{"formula": "InAl4As3Sb2", "sg": "R3m", "xc": "DFT-PBEsol", "calculated smallest direct gap [eV]": 0.394}
{"formula": "LaYAl2O6", "sg": "Imm2", "xc": "DFT-PBEsol", "calculated smallest direct gap [eV]": 4.126}
{"formula": "YAlO3", "sg": "R-3c", "xc": "DFT (LDA)", "calculated smallest direct gap [eV]": 5.075}
{"formula": "HfSiC2", "sg": "P3m1", "xc": "HSE06@PBE", "calculated smallest direct gap [eV]": 1.935}
{"formula": "cubic PbZrO3", "case": "at 4 GPa", "xc": "DFT-PBEsol", "calculated smallest direct gap [eV]": 2.361}
{"formula": "Ta2O5", "sg": "Cmmm", "xc": "HSE06@PBE", "calculated smallest direct gap [eV]": 4.580, "experimental value": "Ta2O5 (Amm2): band gap = 4.0 eV (powder, diffuse reflectance)"}
{"formula": "Ga3As2Sb", "sg": "Imm2", "xc": "DFT-PBEsol", "remark": "doubtful: the gap is so narrow that the bands may be crossed or inverted", "calculated smallest direct gap [eV]": 0.057}
{"formula": "SnSiC2", "sg": "R3m", "case": "+0.8% biaxial strain in the (0001) plane", "xc": "PBE0@PBE", "calculated smallest direct gap [eV]": 3.721}
{"formula": "theta-Al2O3", "sg": "C2/m", "case": "-1% biaxial strain in the (001) plane", "xc": "HSE06@PBE", "calculated smallest direct gap [eV]": 6.737, "experimental value": "unstrained Al2O3 (sapphire, R-3c): band gap = 9.0 eV (300 K)"}
{"formula": "15R-ZnS", "sg": "R3m", "xc": "DFT (LDA)", "calculated smallest direct gap [eV]": 2.235, "experimental value": "ZnS (sphalerite, F-43m): band gap = 3.8 eV (p-type)"}
{"formula": "LaYTa2O8", "sg": "C2", "case": "-2.4% biaxial strain in the (100) plane, other dimensions held", "xc": "DFT-PBEsol", "calculated smallest direct gap [eV]": 4.067}
{"formula": "cubic AlP", "xc": "DFT (LDA)", "calculated smallest direct gap [eV]": 3.205, "experimental value": "smallest direct gap = 3.63 eV (zincblende, 4 K, optical)"}
{"formula": "hexagonal WO3", "sg": "P6/mmm", "case": "at 8 GPa", "xc": "rSCAN", "calculated smallest direct gap [eV]": 1.819, "experimental value": "WO3 (P21/c) at ambient pressure: smallest direct gap = 3.5 eV (direct optical gap, photoelectrochemical)"}
{"formula": "Mg2GeSiN4", "sg": "P21", "xc": "DFT-PBE", "calculated smallest direct gap [eV]": 3.674}
{"formula": "HfPtSe4", "sg": "P2/m", "case": "+1% biaxial strain in the (100) plane, other dimensions held", "xc": "r²SCAN+D3(BJ)", "calculated smallest direct gap [eV]": 0.832}
{"formula": "In5P3Sb2", "sg": "I-4m2", "xc": "DFT-HSE06", "calculated smallest direct gap [eV]": 0.545}
{"formula": "alpha-RuP4", "xc": "DFT-HSE06", "calculated smallest direct gap [eV]": 1.667, "experimental value": "band gap = 0.38 eV (r, CdP4 type, powder, 300 to 500 K, thermal gap, twice the resistivity activation energy, resistivity vs temperature)"}
{"formula": "AsF5", "sg": "I4/m", "xc": "HSE06@PBE", "calculated smallest direct gap [eV]": 6.316}
{"formula": "SnSi5", "sg": "I-4m2", "case": "on the lattice of GeSi5", "xc": "DFT-PBE", "calculated smallest direct gap [eV]": 0.172}
{"formula": "diamond-cubic Ge", "xc": "DFT-HSE06", "calculated smallest direct gap [eV]": 0.271}
{"formula": "LiH2OCl", "sg": "Cmcm", "case": "on the lattice of LiH2OBr", "xc": "HSE06@PBE", "calculated smallest direct gap [eV]": 6.600}
{"formula": "GaB5As6", "sg": "Pmm2", "xc": "rSCAN", "calculated smallest direct gap [eV]": 0.667}
{"formula": "ZrTiO4", "sg": "Cm", "case": "+1% biaxial strain in the (001) plane", "xc": "revTPSS", "calculated smallest direct gap [eV]": 3.064, "experimental value": "unstrained ZrTiO4 (alloy, Pbcn): band gap = 3.65 eV (diffuse reflectance at room temperature)"}
{"formula": "TiWO5", "sg": "I4mm", "case": "on the lattice of SnWO5", "xc": "DFT-r2SCAN", "calculated smallest direct gap [eV]": 0.976}
{"formula": "H2Sb2TiO6", "sg": "P-3m1", "xc": "DFT-PBE", "calculated smallest direct gap [eV]": 2.339}
{"formula": "KNaGa2Te4", "sg": "I422", "xc": "DFT-HSE06", "calculated smallest direct gap [eV]": 1.324}
{"formula": "Sn2HfGeN4", "sg": "Cm", "case": "+2.25% uniaxial strain along [100]", "xc": "LAK", "calculated smallest direct gap [eV]": 2.051}
{"formula": "BaSrHf2O6", "sg": "P4/mmm", "case": "+1.6% biaxial strain in the (001) plane, other dimensions held", "xc": "vdW-DF-cx", "calculated smallest direct gap [eV]": 3.739}
{"formula": "AlTaO4", "sg": "Cmc21", "case": "+3% uniaxial strain along [001]", "xc": "PBEsol0", "calculated smallest direct gap [eV]": 5.853}
{"formula": "TiSiO4", "sg": "F-43m", "case": "+2.4% shear strain between [110] and [001]", "xc": "DFT-HSE06", "calculated smallest direct gap [eV]": 5.898}
{"formula": "SnSi4C5", "sg": "I-4m2", "case": "at 5 GPa", "xc": "HSEsol", "calculated smallest direct gap [eV]": 2.000}
{"formula": "B1 BaS", "case": "+2% uniaxial strain along [001]", "xc": "GW (G₀W₀@PBE)", "calculated smallest direct gap [eV]": 3.533, "experimental value": "unstrained BaS (NaCl structure, Fm-3m): smallest direct gap = 3.94 eV (2 K, at X)"}